{"formula": "α-aluminum(III) oxide", "sg": "R-3c", "case": "-3.6% (0001) biaxial strain, out-of-plane dimension fixed", "xc": "DFT (PBE)", "remark": "without LO-TO splitting", "top optical phonon [cm⁻¹]": 800, "experiment": "unstrained Al2O3 (corundum, R-3c): highest zone-centre phonon 751 cm⁻¹ (ceramic, Raman backscattering)"}
{"formula": "ordered Si0.5Ge0.5", "sg": "Cm", "case": "+0.8% biaxial strain parallel to (010)", "xc": "DFT (PBE)", "remark": "without LO-TO splitting", "top optical phonon [cm⁻¹]": 459, "experiment": "Si0.5Ge0.5 (diamond-type random alloy, Fd-3m): highest zone-centre phonon 490 cm⁻¹ (film, 300 K, Raman scattering)"}
{"formula": "titanium(IV) oxide (TiO2)", "sg": "P3221", "xc": "rigid-ion Morse (force field)", "remark": "without LO-TO splitting", "top optical phonon [cm⁻¹]": 951, "experiment": "TiO2 (rutile, P42/mnm): highest zone-centre phonon 826 cm⁻¹ (Raman-active B2g mode)"}
{"formula": "ordered In0.5Al0.5N", "sg": "P3m1", "case": "+2% biaxial strain parallel to (0001)", "xc": "DFT-LDA", "remark": "without LO-TO splitting", "top optical phonon [cm⁻¹]": 701}
{"formula": "NiFe3B2", "sg": "Fmm2", "xc": "MACE-MPA-0 (machine-learned potential)", "remark": "without LO-TO splitting", "top optical phonon [cm⁻¹]": 496}
{"formula": "ScRbSiO4", "sg": "P63", "xc": "MACE-MPA-0 (machine-learned potential)", "remark": "without LO-TO splitting", "top optical phonon [cm⁻¹]": 1010}
{"formula": "Au2Pb", "sg": "Fd-3m", "case": "+2% biaxial strain in the (001) plane, other dimensions held", "xc": "EAM (force field)", "remark": "without LO-TO splitting", "top optical phonon [cm⁻¹]": 110}
{"formula": "GaCuOSe", "sg": "R3m", "xc": "WC", "remark": "without LO-TO splitting", "top optical phonon [cm⁻¹]": 367}